Benchmark for Li4SnSe4 (Pnma)

Density: calculated: r2SCAN+rVV10 3.78 g/cm³; r2SCAN 3.71 g/cm³ | measured: 3.791 g/cm³ (orthorhombic, single crystal, calculated from X-ray cell)
Volume: calculated: r2SCAN+rVV10 22.56 Å³/atom; r2SCAN 23 Å³/atom | measured: 22.50 Å³/atom (173 K, diffraction)